Simulation summary

According to PBEsol, monoclinic SiSn [#8] has a cell volume per atom of 26 Å³ per atom.
According to PBE0@PBE, tetragonal YAgTe$_{2}$ [#113] (+2% [110] uniaxial strain) has a calculated E$_{g}$ (direct) of 2.300 eV.
According to PBE, orthorhombic SrPbTi$_{2}$O$_{6}$ [#25] (at a pressure of 8 GPa) has a lattice parameter along the a axis of 3.891 Å, a b of 7.791 Å, a c-axis length of 3.940 Å, a D$_{calc}$ of 6.764 g/cm3, an avg. NN distance r$_{NN}$ of 2.043 Å and a shortest Ti–neighbor distance in the first coordination shell of 1.848 Å.
According to LDA, orthorhombic GeSiO$_{4}$ [#65] (biaxially strained by +1.6% in the (001) plane) (remark: without LO-TO splitting) has a maximum zone-center phonon frequency (no LO-TO splitting) of 869 cm⁻¹.
According to GLLB-SC, a 2D sheet of PbSnO$_{2}$ (isotropic in-plane strain of +0.8%) has an orientationally averaged effective hole mass (harmonic average) of 4.435 mₑ.
According to HSE06@PBE, a 2D sheet of GeSe has an EA of 3.2 eV.
At the PET-MAD-S 1.6 (machine-learned potential) level, tetragonal CoNiSi$_{4}$ [#123] (biaxially strained by -1% in the (001) plane) shows a lowest q = 0 optical phonon frequency ν$_{opt}$ (minus sign if imaginary) of 202.5 cm⁻¹.
At the mBJ level, monoclinic In$_{2}$Al$_{8}$P$_{5}$Sb$_{5}$ [#8] (+3% [010] uniaxial strain) shows a CBM effective mass of 0.50 mₑ.
According to LDA, tetragonal Ag$_{4}$WO$_{4}$ [#139] has an enthalpy of formation of -0.8 eV/atom.
At the r²SCAN level, cubic SrTiO$_{3}$ ([111] axis strained by +2.4%, remaining dimensions unchanged) shows a calculated E$_{g}$ (direct) of 2.502 eV. Measurements on unstrained SrTiO3 (cubic perovskite, Pm-3m) find a smallest direct gap of 3.77 eV (single crystal, 300 K, spectroscopic ellipsometry).
At the vdW-DF-C09 level, orthorhombic Cd$_{3}$Sn$_{5}$O$_{8}$ [#42] shows a calculated E$_{gap}$ of 0.0 eV.
According to optB88-vdW, Ru5Rh [Pmm2] has a density of states N(E) averaged over approximately E$_{F}$ ± 0.4 eV of 0.937 states/eV per atom.
According to PBE, trigonal Mg$_{3}$Cd$_{3}$S$_{5}$Se [#156] has a C$_{13}$ of 37.05 GPa, a C$_{33}$ of 82.92 GPa and a C$_{44}$ of 15.86 GPa.
According to PBE0, monoclinic Mn$_{2}$P$_{2}$S$_{3}$Se$_{3}$ [#8] (biaxially strained by -0.5% in the (001) plane) has a magnetization M of 0.0 μB per atom.
At the HSE06@PBE level, monoclinic GeO$_{2}$ [#9] (biaxially strained by +1.5% in the (001) plane) shows a calculated E$_{gap}$ of 5.1 eV. In experiments on unstrained GeO2 (rutile, P42/mnm), the band gap is 4.68 eV.
According to PBE, cubic Mo [#229] has a density of states N(E) averaged over approximately E$_{F}$ ± 0.2 eV of 0.632 states/eV per atom, a ⟨v$_{F}$⟩ of 7.829 10⁵ m/s, a Voigt–Reuss–Hill shear modulus of 120.8 GPa, an E$_{VRH}$ of 313.8 GPa, a C$_{11}$ of 465.0 GPa and a C$_{12}$ of 157.8 GPa. When Mo (Im-3m) is measured, the shear modulus is 122 GPa (298 K), the Young's modulus is 330 GPa (bcc, 293 K), the C11 is 455 GPa (single crystal) and the C12 is 163 GPa (body-centered cubic, quoted earlier experiment).